[r²SCAN] Sn2Si3C4Ge (space group P3m1), (11-20) surface, 6.9 Å film: VBM depth below vacuum = 4.50 eV
[GGA-PBE] CaSrF4 (space group R-3m), neutral Ca vacancy, 24-atom cell: net spin magnetization integrated over the cell = 2 Bohr magnetons, maximum spin magnetic moment on a single atom = 0.154 Bohr magnetons
[r²SCAN] Ti2Cu (space group I4/mmm), (100) surface, 5.8 Å film: N(E) within ~0.2 eV of EF = 1.124 states/eV per atom
[PBE+D4] InGaO3 (0001) (space group R-3), 9.4 Å film: VBM depth below vacuum = 6.35 eV
[vdW-DF-C09] LaMo6S8 (space group R-3), neutral S interstitial, 30-atom cell, from the pure elements (remark: doubtful: it includes the strain energy of another functional's geometry): ΔEf = 1.01 eV
[GGA-PBE] CrB-type NbB (space group Cmcm), (001) surface, 6.3 Å film: calculated band gap = 0.00 eV; vs experiment: bulk NbB (Cmcm): band gap = 0 eV (a metal, no gap)
[PBE0@PBE] Janus SnSSe (space group P3m1), sheet, 3 layers: calculated band gap = 1.96 eV; vs experiment: SnSSe (alloy, P-3m1): band gap = 1.59 eV (nanostructure, diffuse reflectance)
[RPBE] zeta-Nb4C3, point defect B_C (site 2 of 2), 1 in 12: N(E) within ~0.4 eV of EF = 0.391 states/eV per atom
[GGA-PBE] Nb2TaTi2HfN6 (space group Pmm2): cell volume per atom = 10.6 A^3/atom
[rSCAN] InGa2Al3N6 (space group Cm), neutral Al vacancy (site 3 of 3), 36-atom cell: calculated widest gap in the density of states around EF = 1.252 eV, calculated highest occupied to lowest unoccupied eigenvalue gap = 0.185 eV
[GGA-PBEsol] AuAg2Ca3PSb2 (space group Pm): ΔE_mix vs. P-6 Ca3Ag3PSb2 and P-6 Ca3Au3PSb2 = 0.249 meV/atom
[HSE06@PBE] monoclinic Ga2S3 (space group Cc): calculated smallest valence-to-conduction band gap at the same k-point = 2.601 eV; vs experiment: band gap = 3.4 eV
[GGA-PBE] orthorhombic Cu2GeSe3 (010) (space group Imm2), 5.9 Å film: surface energy = 0.25 J/m²
[GGA-PBEsol] InSb (110), 6.9 Å film: conduction band minimum below the vacuum level = 4.48 eV; vs experiment: electron affinity = 4.59 eV (single crystal, (110) face, photoelectric threshold minus gap)
[MACE-MPA-0 (machine-learned potential)] ordered Hf0.5Ti0.5C (space group R-3m), neutral point defect V_C, 28-atom cell, from the pure elements: ΔEf = 0.87 eV
[r²SCAN] chalcostibite CuSbS2 (100), 6.0 Å film: conduction band minimum below the vacuum level = 4.77 eV; vs experiment: CuSbS2 (Pnma): electron affinity = 3.43 eV (XPS)
[GGA-PBE] rutile TiO2 (space group P42/mnm), (001) surface, 4.4 Å film: conduction band minimum below the vacuum level = 3.88 eV; vs experiment: TiO2 (rutile, P42/mnm): electron affinity = 3.9 eV (approximate)
[GGA-PBE] MoNb (010) (space group Cmmm), 13.8 Å film: surface energy = 2.43 J/m²
[r²SCAN] Ti4Sr2PbBaO12 (space group P4/mmm): enthalpy of formation = -3.25 eV per atom
[r²SCAN] antifluorite Li2S, neutral point defect V_S, 48-atom cell: calculated widest gap in the density of states around EF = 2.188 eV, calculated highest occupied to lowest unoccupied eigenvalue gap = 1.595 eV
[HSE06@PBE] ordered NaLiTe0.5Se0.5 (11-20) (space group R3m), 4.7 Å film: conduction band minimum below the vacuum level = 1.84 eV
[GGA-PBEsol] Fe2YSi2 (space group I4/mmm), point defect Cu_Fe, 1 in 10: lattice constant a = 3.905 Å, length of lattice vector c = 9.533 Å, average distance from the dopant site to its 4 nearest neighbors = 2.338 Å, change in average atomic volume = 0.341 %
[r²SCAN] Ge7Si5 (space group P3m1), neutral point defect V_Ge (site 5 of 7), 48-atom cell, Si-rich (remark: doubtful): ΔEf = 2.63 eV
[GGA-PBE] cubic ZnNaF3: cell volume per atom = 13.4 A^3/atom; vs experiment: ZnNaF3 (Pnma): volume = 11.72 Å³/atom (293 K, diffraction)
[GGA-PBEsol] CdHgTe2 (space group R3m), (11-20) surface, 6.9 Å film: calculated smallest valence-to-conduction band gap at the same k-point = 1.033 eV
[PET-MAD-S 1.6+D3(BJ) (machine-learned potential)] I3ClF12 (space group Cm): cell volume per atom = 16.3 A^3/atom
[LDA] FeCo (11-20) (space group R-3m), 5.1 Å film: N(E) within ~0.2 eV of EF = 1.253 states/eV per atom, near-EF spin polarization = -63.71 %, maximum spin magnetic moment on a single atom = 2.807 Bohr magnetons
[GGA-PBEsol] ordered Mg0.2Zn0.8Te (space group Cm), neutral point defect V_Te (site 4 of 5), 30-atom cell, from the pure elements: ΔEf = 2.97 eV
[LDA] MoTaC2 (11-20) (space group P-6m2), 8.8 Å film: electron work function = 4.35 eV
[GGA-PBEsol] VCo3 (space group I4/mmm), (100) surface, 5.2 Å film (remark: doubtful): surface energy = 3.31 J/m²
[HSE06@PBE] MgCdZnO3 (space group P3m1), (11-20) surface, 9.4 Å film: calculated band gap = 2.19 eV
[GGA-PBE] hexagonal close-packed Al (10-10), 9.8 Å film (remark: doubtful): N(E) within ~0.2 eV of EF = 0.505 states/eV per atom